First-principles data

formula; symmetry; case; method; remark; result; expt.
In6S7; P21/m; +0.75% biaxial strain in the (001) plane; hybrid DFT (HSE06); -; computed lowest direct band-gap energy E_dir 0.871 eV; unstrained In6S7 (P21/m): band gap = 0.75 eV (intrinsic dark conductivity)
Ag2CaGeS4; No. 121; -1.5% strain along [001], no Poisson relaxation; PET-MAD-S 1.6 (machine-learned potential); -; "strain energy E_s 1.107 meV/atom; uniaxial stress σ (positive in tension) -1.105 GPa"; -
BiCa2CsO5; No. 71; -; DFT (r2SCAN); doubtful: two programs disagree under PBEsol; m_h* (harmonic average over directions) 1.849 m₀; -
ScSi2; I41/amd; -; r²SCAN+D3(BJ); -; average volume per atom 16.9 Å3/atom; ScSi2 (P6/mmm): volume = 15.02 Å³/atom (diffraction)
kesterite-type CZTS; -; ε_biax = +0.8% in the (110) plane; DFT (PBEsol); doubtful: the gap is so narrow that the bands may be crossed or inverted; computed lowest direct band-gap energy E_dir 0.125 eV; -
Ni6PbTi; No. 123; constrained to the TiNi6Ge lattice; r²SCAN+rVV10; -; electronic DOS in a window of about ±0.2 eV centered on the Fermi energy 0.366 states/eV per atom; -
AlCuNi; No. 74; -; DFT (r2SCAN); -; largest Ni–ligand distance in the first coordination shell 2.415 Å; -
Cr2PdTe6; No. 162; -; PBEsol+DMFT; -; "largest long-lived d-shell local moment in the paramagnetic state 3.129 Bohr magnetons; largest instantaneous d-shell magnetic moment 3.387 Bohr magnetons"; -
CClN; No. 107; external pressure of 4.5 GPa; HSE06+D3; -; relative change in volume ΔV/V_0 -27.52 %; -
C3Ge3Si4; No. 8; ε_biax = +1.5% in the (100) plane; LAK; -; electronic DOS in a window of about ±0.2 eV centered on the Fermi energy 0.069 states/eV per atom; -
CdLi2SiTe4; No. 121; -; DFT (LDA); doubtful: it includes the strain energy of another functional's geometry; enthalpy of formation -0.47 eV/atom; -
CFe2Ge2LaY; No. 8; -; DFT (r2SCAN); -; average volume per atom 17.2 Å3/atom; -
In5P2As3; I-4m2; -0.8% biaxial strain in the (110) plane; hybrid DFT (HSE06); -; "computed lowest direct band-gap energy E_dir 0.787 eV; strain energy E_s 1.013 meV/atom; average in-plane normal stress (+ tensile, − compressive) -0.724 GPa"; In5P2As3 (alloy, F-43m): band gap = 0.79 eV (film, 77 K, photoluminescence)
Au3Sn4; No. 12; -; PET-OMAD-S (machine-learned potential); -; "G_H 14.38 GPa; modulus of elasticity (Hill average) 40.69 GPa; Poisson's ratio (Voigt–Reuss–Hill average) 0.414; v_L (polycrystal) 3.022 km/s; transverse elastic wave velocity in the polycrystal 1.155 km/s; θ_D from elastic constants 136.3 K"; -
F2H4K3Tl3; No. 5; constrained to the Cs3K3H4F2 lattice; HSE12s; -; electron band mass 0.64 m₀; -
CrPt5; Pm; -; DFT (r2SCAN); -; magnetic moment per atom 0.00 Bohr magnetons per atom; -
Hg2Mg2Te5Zn; No. 119; (001) biaxial strain, ε_∥ = +2%, ε_⊥ = 0; vdW-DF-C09; -; electron band mass 0.06 m₀; -
SrCoNiP2; F222; F222 order; MACE-MPA-0 (machine-learned potential); -; enthalpy of formation -0.81 eV/atom; -
CrNiF6; R-3; -1% biaxial strain in the (0001) plane; GAM; -; magnetic moment per atom 0.00 Bohr magnetons per atom; -
F6InMnV; No. 149; -1.2% strain applied along the [11-20] axis; DFT (PBEsol); -; "highest spin moment of any atom 4.126 Bohr magnetons; strain energy E_s -0.332 meV/atom; uniaxial stress σ (positive in tension) -0.246 GPa"; -
IrMoO6Ru; No. 156; -; DFT (PBEsol); -; average volume per atom 9.6 Å3/atom; -
K3Ag3As2; R-3m; -; PET-OMat-S (machine-learned potential); -; average volume per atom 29.0 Å3/atom; volume = 27.64 Å³/atom (diffraction)
Nb2Ru3V3; No. 65; -; DFT (r2SCAN); -; computed band gap 0.00 eV; -
Cs3NaNb4O12; No. 229; -; AK13; -; computed lowest direct band-gap energy E_dir 1.877 eV; -